DFT results

| formula | space group | system | functional | remark | result | observed |
|---|---|---|---|---|---|---|
| CsRb2IrO4 | I-4m2 | neutral O vacancy, 32-atom cell | HSE06 | - | theoretical widest band gap in the vicinity of the Fermi level 0.474 eV; theoretical E_LUMO − E_HOMO 0.093 eV; maximum local spin moment 1.608 Bohr magnetons | - |
| ordered Ga2GeSe0.5S0.5 | No. 82 | - | PBEsol | - | V/N 23.0 Å^3/atom | - |
| TiHf4NbC6 | P3m1 | neutral C interstitial, 48-atom cell, from the pure elements | HSE06 | doubtful: it includes the strain energy of another functional's geometry | energy of formation 3.06 eV | - |
| (001)-oriented rocksalt SeSn surface | No. 225 | 14.9 Å thick layer | HSE06 | - | theoretical energy band gap 0.20 eV | bulk SeSn (orthorhombic, Pnma): band gap 0.9 eV |
| VN | I41md | (110) surface, 6.6 Å film | HISS | - | theoretical minimum direct energy gap 1.356 eV | - |
| Al4CuIr3La2 | No. 21 | zinc at the aluminum position (site 2 of 3), site fraction 1/12 | HSE06 | - | ΔE_sub 0.96 eV | - |
| (110)-oriented O4VYb surface | No. 141 | 4.9 Å thick layer | HISS | - | theoretical energy band gap 5.08 eV | O4VYb (I41/amd): optical gap 3.79 eV (at an unstated temperature, by optical absorption, on a single crystal) |
| Sc2GaAlN4 | Cm | - | r²SCAN0 | - | theoretical widest band gap in the vicinity of the Fermi level 4.382 eV; theoretical E_LUMO − E_HOMO 4.382 eV | - |
| (001)-oriented AlBTa surface | No. 63 | 7.7 Å thick layer | HSE06 | - | N(E) within ~0.2 eV of EF 0.247 states/eV per atom | - |
| Ca2Mn2O2SSe | P1 | neutral O vacancy (site 2 of 2), 32-atom cell, from the pure elements | PBEsol | doubtful: it relaxed to a cell whose proportions differ from the given one's by over 8% | energy of formation 5.24 eV | - |
| Cl6KV | No. 216 | neutral vacant potassium site, 32-atom supercell | PBEsol | doubtful | total magnetic moment per cell 0.999 Bohr magnetons | - |
| NbPt9Zr2 | No. 123 | iron at the platinum position (site 2 of 4), site fraction 1/18 | HSE06 | - | ΔE_sub 2.52 eV | - |
| Sc8C3N | R-3m | - | HSE12s | - | N(E) within ~0.4 eV of EF 0.348 states/eV per atom | - |
| Zr3IrGa5 | P31m | neutral Zr vacancy, 27-atom cell | r2SCAN | - | N(E) within ~0.4 eV of EF 0.307 states/eV per atom | - |
| Mg2Zn3Se3Te2 | Cm | neutral Zn vacancy (site 3 of 3), 30-atom cell | r2SCAN | - | average outward relaxation of the first-neighbor shell around the defect -0.073 Å; maximum host-atom displacement Δr_max 0.283 Å | - |
| cubic O2Sn | No. 205 | lithium at the tin position, site fraction 1/16 | HSE06 | - | theoretical widest band gap in the vicinity of the Fermi level 1.185 eV; theoretical E_LUMO − E_HOMO 0.451 eV; total magnetic moment per cell 3 Bohr magnetons; maximum local spin moment 0.431 Bohr magnetons | undoped O2Sn (P42/mnm): band gap 3.54 eV |